Simulation summary

formula & symmetry & functional & result & measured \\
\hline
hexagonal Re2C & P63/mmc, #194 & rev-vdW-DF2 & incompressibility 411 GPa & bulk modulus = 375 GPa (single crystal, single-crystal XRD under compression) \\
corundum-type Ti2O3 & R-3c & LDA & elastic tensor component C33 354 GPa; elastic tensor component C44 99.9 GPa; elastic tensor component C66 87.8 GPa & - \\